r²SCAN predicts that WZrTa₂Ge₂ in I4mm, tetragonal has a lowest optical-branch frequency at the BZ center (negative for an imaginary mode) of 75.65 cm-1.

In experiments on unstrained PbO (P4/nmm), the volume is 19.65 Å³/atom (30 K, diffraction). DFT-LDA gives plumbous oxide (PbO) in Pnma, orthorhombic (under biaxial strain of -3% in the (100) plane) (remark: doubtful) a mean atomic volume of 17.2 Å^3/atom.

r²SCAN predicts that Cr6Al2GaC3 in C2/m has a theoretical electronic band gap of 0.00 eV.

MACE-MPA-0 (machine-learned potential) predicts that Rb₂LiAlCl₆ in Fm-3m, cubic has a lowest optical-branch frequency at the BZ center (negative for an imaginary mode) of 49.43 cm-1.